DFT results

With rVV10, we obtain for chromic chloride [P3_212] (remark: doubtful: the cell's symmetry or starting geometry may have kept it from a lower structure) a volume of 24.1 Å³ per atom. Experimentally, it has a volume of 22.60 Å³/atom (diffraction). With PBE+D3(BJ), we obtain for the cobalt nickel oxide CoNiO4 [R-3m] (ε_[11-20] = -1.5%, uniaxial) a volume of 10.1 Å³ per atom. Calculations on SiGe [P3m1] with DFT (LDA) yield a volume of 21.1 Å³ per atom. With DFT-r2SCAN, we obtain for Mg3S2Se [P3m1] a volume of 23.8 Å³ per atom. Calculations on WTi3CN3 [P3m1] (ε_[11-20] = +1%, uniaxial) with CHGNet 0.3.0 (machine-learned potential) yield a volume of 10.2 Å³ per atom. Calculations on the rubidium palladium sulfide Rb2Pd3S4 [Fmmm] with CHGNet 0.3.0 (machine-learned potential) yield a volume of 26.2 Å³ per atom. With PET-MAD-S 1.6 (machine-learned potential), we obtain for Mg6CdZnO8 [P4/mmm] (-0.75% biaxial strain in the (001) plane) a volume of 9.9 Å³ per atom. With GFN1-xTB (tight binding), we obtain for SiSn [Cm] (ε_[010] = -2%, uniaxial) a volume of 26.6 Å³ per atom. With DFT-PBE, we obtain for the zirconium vanadium titanium silicide ZrVTi2Si4 [Pmmm] a volume of 15.2 Å³ per atom. Calculations on Ag2TaNbS6 [Pmc21] with MACE-MPA-0 (machine-learned potential) yield a volume of 23.9 Å³ per atom. With DFT-PBEsol, we obtain for the lead lanthanum tantalum oxide Pb2LaTaO6 [C2/m] a volume of 15.3 Å³ per atom. Calculations on the aluminum zirconium niobium oxide AlZr2NbO8 [I-4] with DFT-PBEsol yield a volume of 10.5 Å³ per atom. With PBE+D3(BJ), we obtain for Al3As2Sb [Imm2] (+2% biaxial strain in the (001) plane) a volume of 25.2 Å³ per atom. With DFT-PBEsol, we obtain for TiTaNb2Co8 [R3m] (-3% biaxial strain in the (0001) plane) a volume of 11.6 Å³ per atom. Calculations on lanthanum scandium oxide [R-3c] (at 6 GPa) with PET-MAD-S 1.6 (machine-learned potential) yield a volume of 12.7 Å³ per atom. When LaScO3 (Pnma) at ambient pressure is measured, the volume is 13.31 Å³/atom (diffraction). With PET-OMat-S (machine-learned potential), we obtain for the cobalt germanide CoGe3 [P4_2/mnm] a volume of 17.3 Å³ per atom. With DFT (LDA), we obtain for the indium gallium aluminum arsenide InGa2AlAs4 [Cm] a volume of 23.4 Å³ per atom. With MACE-MPA-0 (machine-learned potential), we obtain for cubic CaZrO3 [Pm-3m] a volume of 14.4 Å³ per atom. When CaZrO3 (Pm-3m) is measured, the volume is 12.99 Å³/atom (diffraction). With DFT-PBEsol, we obtain for LaYCu2Sb4 [P4mm] (-1.2% biaxial strain in the (110) plane) a volume of 22.6 Å³ per atom. Calculations on CsCl-type LaMg with SCAN yield a volume of 31.3 Å³ per atom. When LaMg (Pm-3m) is measured, the volume is 31.29 Å³/atom (diffraction). With DFT-r2SCAN, we obtain for plumbous chloride [Fm-3m] (ε_[110] = -1.5%, uniaxial) a volume of 28.5 Å³ per atom. In the lab, unstrained PbCl2 (Pnma) shows a volume of 25.91 Å³/atom (diffraction). With PET-OMAD-S (machine-learned potential), we obtain for PbZnCdSn2S5 [I4mm] a volume of 21.9 Å³ per atom. With PET-MAD-S 1.6+D3(BJ) (machine-learned potential), we obtain for the gallium aluminum nitride GaAl5N6 [P3m1] a volume of 10.5 Å³ per atom. Calculations on Ge7Si5 [Cm] (-2.4% biaxial strain in the (001) plane) with GFN1-xTB (tight binding) yield a volume of 22.7 Å³ per atom.